| Crystal | Symmetry | Case | Theory | Remark | Result | measured |
|---|---|---|---|---|---|---|
| ZrC | R3m | neutral Zr_i center, supercell of 28 atoms, under carbon-rich conditions | rev-vdW-DF2 | - | energy of formation 3.8 eV | - |
| TaNi3 | Pmmn | (100) surface, 8.5 Å film | DFT (LDA) | - | WF 4.9 eV | - |
| ordered W0.5Mo0.5Te2 | Cm | - | r2SCAN+rVV10 | doubtful: it includes the strain energy of another functional's geometry | formation energy -0.2 eV atom⁻¹ | - |
| NbTiO4 | I-4m2 | (100) surface plane, 3.9 Å thin film | WC | - | DOS within ~0.2 eV of EF 0.440 states/eV per atom | - |
| SnZrBa2O6 | Fm-3m | - | DFT-PBE | - | computed E_gap 3.4 eV | BaZr0.5Sn0.5O3 (alloy, Pm-3m): band gap 4.2 eV (UV-vis diffuse reflectance at room temperature) |
| ordered Sn0.125Si0.875C | Pm | neutral C_Si center (site 5 of 7), simulation box of 32 atoms | HSE06@PBE | - | computed largest gap near EF 2.350 eV; computed occupied-unoccupied gap 2.350 eV | - |
| GeH | - | two-dimensional crystal | DFT-PBEsol | - | unit cell dimension a 4.014 Å; thickness d from the bottommost to the topmost atom 3.858 Å | - |
| SnZnCu2S4 | I-42m | Ga_Zn center, 1-in-4 replacement | DFT-PBEsol | - | unit cell dimension a 5.419 Å; cell length c 10.69 Å; mean dopant–neighbour distance over the 4 closest atoms 2.298 Å; relative change in mean atomic volume 0.981 % | - |
| SnS2 | - | neutral S_Sn center in a sheet, supercell of 36 atoms, under tin-rich conditions | DFT-PBEsol | - | energy of formation 3.3 eV | - |
| cubic AlN | F-43m | (110) surface plane, 10.9 Å thin film | DFT-PBE | - | ionization energy 5.6 eV | AlN (P63mc): ionisation energy 9.5 eV (air-exposed epitaxial film, unchanged after sputter and anneal, synchrotron ARUPS) |
| ordered WS1.25Se0.75 | P3m1 | Ta_W center (site 4 of 4), 1-in-12 replacement | DFT-r2SCAN | doubtful: it includes the strain energy of another functional's geometry | ΔE_sub -0.7 eV | - |
| GaAlCs2S4 | C2 | - | DFT-PBEsol | - | hole effective mass mh* harmonically averaged over directions 1.940 m_0; GH 8.26 GPa; isotropic Young's modulus in the Voigt–Reuss–Hill (VRH) scheme 21.23 GPa; maximum phonon frequency at Γ (simulation cell) 470.2 cm-1; formation energy referenced to the C2/c phases of CsGaS2 and CsAlS2 1.949 meV per atom; polycrystalline Poisson's ratio ν (Hill average) 0.286 | - |
| CoRe3 | P63/mmc | (10-10) surface plane, 9.2 Å thin film | r2SCAN+rVV10 | - | DOS within ~0.2 eV of EF 0.827 states/eV per atom | - |
| chalcopyrite MgGeAs2 | - | (110) surface plane, 10.6 Å thin film | DFT-r2SCAN | - | ionization energy 5.4 eV | - |
| Hf6Ta2TeSSe14 | - | neutral Hf vacancy (site 4 of 4) in a sheet, 24-atom cell, from the pure elements | PET-OMAD-S (machine-learned potential) | - | energy of formation 5.3 eV | - |
| Sb2STe2 | R3m | - | r2SCAN+rVV10 | - | formation energy -0.2 eV atom⁻¹ | - |